{"compound": "tetragonal Fe4Co4CN", "space_group": "#123", "method": "DFT-PBEsol", "remark": "doubtful", "max. atomic spin moment ms [μB]": 1.985}
{"compound": "orthorhombic CoZnSiO4", "space_group": "#74", "method": "DFT (LDA)", "max. atomic spin moment ms [μB]": 2.369, "directionally averaged hole effective mass (harmonic mean) [mₑ]": 3.664}
{"compound": "VTe2", "system": "free-standing 2D crystal", "method": "DFT-PBEsol", "max. atomic spin moment ms [μB]": 1.220}
{"compound": "trigonal Na2NiO2", "space_group": "#164", "method": "vdW-DF-cx", "max. atomic spin moment ms [μB]": 0.991}
{"compound": "monoclinic RbCoMnF6", "space_group": "#12", "method": "DFT-r2SCAN", "max. atomic spin moment ms [μB]": 3.810}
{"compound": "rhombohedral ScBi2FeO6", "space_group": "#146", "system": "(0001) in-plane biaxial strain of -1%", "method": "PBE+U", "max. atomic spin moment ms [μB]": 4.231}
{"compound": "monoclinic Cd4Mn2Se3Te3", "space_group": "#6", "system": "(001) in-plane biaxial strain of -1.2%", "method": "DFT-PBE", "max. atomic spin moment ms [μB]": 4.306, "total energy per atom referenced to zero strain [meV/atom]": 2.091, "mean in-plane stress σ∥ (positive = tensile) [GPa]": -0.886}
{"compound": "rutile FeF2", "space_group": "#136", "system": "(001) in-plane biaxial strain of -1%", "experiment": "unstrained FeF2 (rutile, P42/mnm): ordered moment = 4.05 μB (powder, for Fe, neutron diffraction)", "method": "DFT-PBE", "remark": "doubtful: it relaxed to a cell whose proportions differ from the given one's by over 8%", "max. atomic spin moment ms [μB]": 3.512, "total energy per atom referenced to zero strain [meV/atom]": 1.294, "mean in-plane stress σ∥ (positive = tensile) [GPa]": -1.170}
{"compound": "rhombohedral CdMn2ZnTe4", "space_group": "#160", "system": "uniaxial strain ∥ [11-20]: -0.8%", "method": "DFT-PBE", "max. atomic spin moment ms [μB]": 4.295, "total energy per atom referenced to zero strain [meV/atom]": 0.255, "uniaxial normal stress (compression negative) [GPa]": -0.311}
{"compound": "tetragonal BaY2MnO5", "space_group": "#140", "method": "PBE+U", "max. atomic spin moment ms [μB]": 4.440}
{"compound": "tetragonal Ca3FeO4F", "space_group": "#140", "method": "PBE+U", "max. atomic spin moment ms [μB]": 4.140}
{"compound": "monoclinic GdLaP10", "space_group": "#11", "method": "PBE+U", "max. atomic spin moment ms [μB]": 6.890}
{"compound": "cubic Fe", "space_group": "#225", "experiment": "Fe (fcc, Fm-3m): ordered moment = 0.7 μB (for Fe, metastable fcc phase)", "method": "DFT (LDA)", "remark": "doubtful", "max. atomic spin moment ms [μB]": 0.000}
{"compound": "V3Sb2O8", "space_group": "P21/c", "method": "PBE+U", "max. atomic spin moment ms [μB]": 2.580}
{"compound": "orthorhombic Na3Mn2O4", "space_group": "#70", "method": "DFT-r2SCAN", "max. atomic spin moment ms [μB]": 4.080}
{"compound": "CuSn3O4", "system": "free-standing 2D crystal, +6% in-plane uniaxial strain perpendicular to the shortest lattice vector", "method": "DFT-PBEsol", "remark": "doubtful", "max. atomic spin moment ms [μB]": 0.326}